r2SCAN meta-GGA run on Ga5InSb6 (space group No. 25) finished: formation enthalpy = -0.22 eV/atom
r2SCAN meta-GGA run on GaCuC4N4 (space group No. 215) finished: crystal density = 2.009 g/cc, mean nearest-neighbour (NN) spacing = 1.311 Å, a = 5.811 Å, average distance from the Ga site to its 4 nearest neighbors = 1.952 Å [observed: a = 5.729 Å (X-ray powder diffraction)]
BEEF-vdW run on ordered In0.75Ga0.25Sb (space group No. 215) finished: shear modulus (VRH average) = 19.32 GPa, Young's modulus (Voigt–Reuss–Hill average) = 48.98 GPa, elastic stiffness constant C11 = 52.95 GPa, elastic stiffness constant C12 = 26.29 GPa, elastic stiffness constant C44 = 24.77 GPa, polycrystalline Poisson's ratio ν (Hill average) = 0.268
GGA-PBEsol run on TiCoIrSn (space group I-4m2) (remark: without LO-TO splitting) finished: ω_max(Γ) = 276 cm⁻¹